formula; symmetry; case; experiment; method; remark; formation enthalpy [eV per atom]
In2 P1 Sb1; P3m1, trigonal; -; -; DFT (r2SCAN); -; -0.24
Hf1 O8 V1 Zr2; C222, orthorhombic; -; -; DFT (PBEsol); -; -3.22
C2 Ge1 Si3; I-4m2, tetragonal; -; -; revPBE; -; 0.35
C1 Hf6 O1; P312, trigonal; -; -; DFT (PBE); doubtful: it includes the strain energy of another functional's geometry; -0.91
Ca1 O2 Se1 Sn1; Amm2, orthorhombic; -; -; DFT (PBE); -; -1.43
Ge1 In2 O7 Sn1; Cm, monoclinic; -; -; DFT (PBE); doubtful: it includes the strain energy of another functional's geometry; -1.42
α-cristobalite SiO2; P41212; -; formation enthalpy -909.5 kJ/mol (α-cristobalite, 298 K); revPBE+D3(BJ); doubtful: it includes the strain energy of another functional's geometry; -2.71
Hg1 O3 Ta1; Pm-3m, cubic; -; -; SCAN; -; -2.02
O2 Sn1 Zn1; P4mm, tetragonal; -; -; SevenNet-l3i5 (machine-learned potential); doubtful: it includes the strain energy of another functional's geometry; -1.15
Br2 Li1 N2 Sc1; P2_1/c, monoclinic; -; -; PET-MAD-S 1.6 (machine-learned potential); -; -1.15
Hf1 N5 Nb1 Ti3; I4mm, tetragonal; -; -; LAK; -; -1.67
LaYLuScO6; R3; -; -; PW91; -; -3.55
Hf1 O6 Sr2 Zr1; Pmna, orthorhombic; -; -; DFT (PBE); -; -3.30
Li2CaTa2O7; I4/mmm; -; -; MACE-MPA-0 (machine-learned potential); -; -2.94
Mg1 O3 Zn2; Cm, monoclinic; Cm atomic arrangement with 44% mixed pairs; -; SevenNet-l3i5+D3(BJ) (machine-learned potential); -; -1.87
Rb2 S5 Si3 Sr8; Fmm2, orthorhombic; -; -; DFT (PBEsol); doubtful: it includes the strain energy of another functional's geometry; -0.96
Ni1 Pd3 Si8; Cmmm, orthorhombic; -; -; PW91; -; -0.17
K2TaCl6; Fm-3m; -; formation enthalpy -1684 kJ/mol (powder, 298.15 K, National Bureau of Standards evaluation of thermochemical measurements); SCAN; doubtful: it includes the strain energy of another functional's geometry; -1.82
Gd1 Ni7 P4 Pr1; Pmn2_1, orthorhombic; -; -; PBE+U; -; -0.85
Y3AlO6; Cm; -; -; DFT (PBEsol); -; -3.31
C1 Si5 Sn2; Cm, monoclinic; -; -; DFT (PBEsol); doubtful: it includes the strain energy of another functional's geometry; 0.36
Ga2 N1 P1; P3m1, trigonal; -; -; SCAN; -; -0.25
Co2 Si1; P6_3/mmc, hexagonal; -; Co2 Si1 (Pnma): formation enthalpy -115 kJ/mol, or -0.399 eV/atom (298 K); DFT (PBEsol); doubtful: it includes the strain energy of another functional's geometry; -0.44
Ge1 Pd4 Si1; P-6m2, hexagonal; -; -; DFT (PBEsol); -; -0.50